According to r²SCAN, the (10-10) surface of GdCd3 (space group P63/mmc) has a WF of 3.9 eV. According to r²SCAN, orthorhombic Pd₂Sr₃P₃ (space group #63) has a G of 40 GPa and a modulus of elasticity of 100 GPa. At the r2SCAN+rVV10 level, BeO (space group Pm-3n) shows a CBM effective mass of 0.54 m_0. According to r²SCAN, the (110) surface of CaGa2O4 (space group P21/c) has a γ_surf of 1.2 J/m2. At the r2SCAN+U, scaled to measurement level, orthorhombic Zn₂SrO₃ (space group #71) shows a r²SCAN+U emission energy Eem of Mn²⁺ of 1.68 eV. At the r²SCAN level, the (100) surface of cubic GaMn₃N (space group #221) (remark: on the MnGa side of (100), N next to Ga and Mn, H to Mn) shows a final-state energy for NH₃ dissociation onto adjacent sites (r2SCAN) of -0.70 eV. At the r²SCAN level, B19 TiPt (space group Pmma) (remark: the magnetic order is undecided) shows a magnetic moment per atom of 0.0 μ_B/atom. At the r²SCAN level, the (001) surface of tetragonal TaHfSe (space group #129) (remark: on (001), next to Hf and Se) shows a DFT-r2SCAN reaction barrier for H₂ dissociation starting from the free molecule and clean surface of 2.64 eV, a final-state energy for H₂ dissociation onto adjacent sites (r2SCAN) of 2.60 eV and a r2SCAN TS energy for H₂ dissociation relative to the gas-phase molecule and clean surface of 2.64 eV. According to r²SCAN, rhombohedral NbInO₃ (space group #148) has a ρ of 4.81 g/cm^3, an E_compound − E_competing phases of 60 meV atom⁻¹ and an E_coh per atom of 5.75 eV/atom. At the G0W0 with spin-orbit coupling level, gratonite (Pb₉As₄S₁₅) shows a theoretical energy gap of 2.0 eV. Measurements on Pb9As4S15 (R3m) find a band gap of 1.59 eV (gratonite, powder, diffuse reflectance spectroscopy). According to r²SCAN, tetragonal Ba₅Sb₂O₂ (space group #123) has a ρ of 5.27 g/cm^3, an E_compound − E_competing phases of 38 meV atom⁻¹ and an E_coh per atom of 4.30 eV/atom. At the r²SCAN level, Te2O5 (space group P21) shows a bulk elastic modulus of 52 GPa. At the r2SCAN+rVV10 level, the (011) surface of CuMgInTe3 (space group C2221) shows a γ_surf of 0.5 J/m2. According to HSE, orthorhombic ordered Mg₀.₇₅Hg₀.₂₅O (space group #31) has a min[E_CB2(k) − E_CB1(k)] for k near the CBM (HSE06, up to 5 eV) of 2.44 eV. According to PBE0, rhombohedral PdCa₇F₁₆ (space group #166) has a theoretical energy gap of 4.8 eV. According to r²SCAN, cubic Rh₄Mg₃As (space group #229) has a G of 83 GPa and a modulus of elasticity of 211 GPa. According to r²SCAN, orthorhombic Al₅Ag₅Y₂ (space group #47) has a V/N of 19 Å³ per atom. According to r²SCAN, the (021) surface of orthorhombic GaPt₂Sr₃ (space group #63) has a WF of 2.6 eV. At the r2SCAN+rVV10 level, orthorhombic NaGe₂N₃ (space group #36) shows a magnetic moment per atom of 0.0 μ_B/atom. At the r²SCAN level, the (210) surface of tetragonal NiCo₁₄ (space group #136) shows a γ_surf of 2.5 J/m2. At the r²SCAN level, NaCl-type ZrS shows a magnetic moment per atom of 0.0 μ_B/atom. At the r²SCAN level, orthorhombic VGa₂₀Sc₁₁O₄₈ (space group #22) shows a ΔEf of -2.7 eV/atom. According to HSE, tetragonal Sc₂Nd₂BaO₇ (space group #136) (remark: 4f levels left out) has a theoretical energy gap of 5.2 eV. At the r2SCAN+D4 level, monoclinic ordered BSe₀.₉₃₇₅S₀.₀₆₂₅ (space group #8) shows a bulk elastic modulus of 49 GPa.